Calculated properties

Crystal  Space group  System  Theory  Result  measured
Mg4ZnO5  C2/m  -  r²SCAN  length of lattice vector a 9.877 Å; cell length b 2.980 Å; lattice constant c 7.295 Å  -
Co₃PdSi₄  R3  Ga replacing Si (next to 6 Co, 1 Pd and 6 Si), 25% Ga doping  PBEsol  length of lattice vector a 6.357 Å; lattice constant c 7.994 Å; avg. dopant–NN distance (13 neighbors) 2.623 Å; volume change per atom 2.667 %  -
Bi₂ScSbSe₂Te₄  Pm  -  PBE+D3(BJ)  length of lattice vector a 7.327 Å; cell length b 4.183 Å; lattice constant c 10.18 Å; density 6.882 g/cm³; ⟨dNN⟩ 2.894 Å; conventional unit cell angle β 104.2 °  -
YScSiO₅  C2  -  r²SCAN  length of lattice vector a 14.01 Å; cell length b 6.571 Å; lattice constant c 10.25 Å  -
NbSeSBr₂  C2/m  -  PBE+D3(BJ)  length of lattice vector a 6.590 Å; cell length b 11.53 Å; lattice constant c 6.804 Å  -
L12 PtCu₃  -  -  PBE  length of lattice vector a 3.723 Å; density 12.42 g/cm³; ⟨dNN⟩ 2.632 Å; smallest interatomic separation 2.632 Å  a = 3.682 Å (ordered Cu3Au type)
PtPd₂NiGe₄  Pm  As replacing Ge (next to 2 Ni, 3 Pd and 1 Pt), 6.25% As doping  PBE  length of lattice vector a 5.704 Å; cell length b 3.633 Å; lattice constant c 6.190 Å; avg. dopant–NN distance (6 neighbors) 2.565 Å; volume change per atom 0.418 %  -
ordered In₀.₅Ga₀.₅Sb  Cm  Te replacing Sb (site 3 of 6), 8.33% Te doping  r²SCAN  length of lattice vector a 23.46 Å; cell length b 4.528 Å; lattice constant c 7.816 Å; avg. dopant–NN distance (4 neighbors) 2.852 Å; volume change per atom 1.669 %  -
InYAl₂N₄  P3m1  -  PBE  length of lattice vector a 3.396 Å; lattice constant c 11.08 Å; density 4.709 g/cm³; ⟨dNN⟩ 1.982 Å; smallest interatomic separation 1.875 Å  -
ordered Hf₀.₅Ti₀.₅O₂  C2/m  -  PBE  length of lattice vector a 10.94 Å; cell length b 3.945 Å; lattice constant c 7.733 Å; density 6.172 g/cm³; ⟨dNN⟩ 1.959 Å; conventional unit cell angle β 110.5 °  Hf0.5Ti0.5O2 (Pbcn): density = 7.21 g/cm³
CaGa₂  P6₃/mmc  -  PBE  length of lattice vector a 4.520 Å; lattice constant c 7.381 Å; density 4.566 g/cm³; ⟨dNN⟩ 2.799 Å; smallest interatomic separation 2.688 Å  a = 4.471, c = 7.392 Å (Guinier powder XRD)
CeNi2GaAs  I4mm  -  PBEsol  length of lattice vector a 4.067 Å; lattice constant c 9.697 Å  -
Cd2SSe  P3m1  Zn substituting for Cd (next to 1 S and 3 Se), 1 in 16  PBEsol  length of lattice vector a 4.198 Å; lattice constant c 13.69 Å; avg. dopant–NN distance (4 neighbors) 2.429 Å; volume change per atom -1.443 %  -
FeCo2Sn3  Pmma  -  PBE  length of lattice vector a 5.234 Å; cell length b 4.302 Å; lattice constant c 9.263 Å  -
ordered Si₀.₃₇₅Ge₀.₆₂₅  Cm  Sb replacing Si (next to 1 Ge and 3 Si), 16.7% Sb doping  PBEsol  length of lattice vector a 14.75 Å; cell length b 4.016 Å; lattice constant c 6.918 Å; avg. dopant–NN distance (4 neighbors) 2.611 Å; volume change per atom 3.988 %  -
ordered Ge₀.₂₅Si₀.₇₅  P-3m1  Ga replacing Ge, substitution level 1/8  r²SCAN  length of lattice vector a 3.861 Å; lattice constant c 12.82 Å; avg. dopant–NN distance (4 neighbors) 2.388 Å; volume change per atom -0.013 %  -